Calculated properties

ReTaS2Se2 (space group P-6m2, no. 187) was studied in LDA (VWN), where its calculated bandgap equals 0.00 eV.
the palladium tin antimonide PdSnSb2 (space group R3m, no. 160) was studied in LAK, where its density of states within about 0.2 eV of the Fermi energy equals 0.367 states/eV per atom and its avg. Fermi velocity vF equals 7.599 10⁵ m/s.
A sheet of Sb2Ge3O9 (+0.5% uniaxial strain in its plane, at right angles to a shortest lattice vector) was studied in LAK, where its calculated direct gap Eg,dir equals 4.832 eV.
the Rh-Co-Ni-Al compound RhCo3Ni4Al8 (space group P4/mmm, no. 123) (-1.2% strain applied along the [001] axis) was studied in PET-OMAD-S (machine-learned potential), where its strain energy equals 0.257 meV/atom and its uniaxial tensile stress (negative in compression) equals -0.547 GPa.
Measurements on PbFBr (P4/nmm) find a melting point of 834 K (PbFCl type). PbFBr (space group P4/nmm, no. 129) was studied in r²SCAN, where its melting point equals 732.5 K.
titanium monosilicide (space group Cmmm, no. 65) was studied in PET-OMAD-S (machine-learned potential), where its V/N equals 14.1 Å³ per atom.
When TiS3 (P21/m) is measured, the optical gap is 1.07 eV (at an unstated temperature, from the photocurrent's spectrum, on interconnected ribbons). TiS3 (space group P21/m) (-1.5% biaxial strain in the (001) plane) was studied in GFN1-xTB (tight binding), where its calculated bandgap equals 0.45 eV.
β-AgLi (space group Pm-3m, no. 221) was studied in PBEsol (remark: without LO-TO splitting), where its ω_max(Γ) equals 340 cm-1.
Within HSE06@PBE, SnWO5 (space group I4mm) (at 9 GPa) is found to have a calculated direct gap Eg,dir of 4.136 eV.
the La-Y-Pt-Ga compound LaYPt4Ga4 (space group P4mm, no. 99) (under 12 GPa pressure) was studied in PBEsol, where its (V − V0)/V0 equals -7.003 %.
Within PBE, Ge3Si7 (space group R3m) (at 3 GPa) is found to have a (V − V0)/V0 of -3.403 %.
Within PBEsol, ZnGeCSe (space group I212121, no. 24) ((100) in-plane biaxial strain of +3%) is found to have a strain energy of 11.71 meV/atom and a mean biaxial stress (tension positive) of 3.845 GPa.
Within LDA, the molybdenum tungsten telluride MoWTe4 (space group P-3m1, no. 164) is found to have a calculated direct gap Eg,dir of 0.881 eV.
In the lab, ZnO (P63mc) shows a volume of 11.90 Å³/atom (293 K, diffraction). zinc monoxide was studied in rigid-ion Morse (force field), where its V/N equals 11.6 Å³ per atom.
fluorite cadmium difluoride was studied in PBE, where its direction-averaged hole mass mh (harmonic mean) equals 2.949 mₑ.
Within LDA, the Pd-Au-Ag-In compound Pd4Au3Ag2In3 (space group P-3m1, no. 164) is found to have a density of states within about 0.4 eV of the Fermi energy of 0.344 states/eV per atom.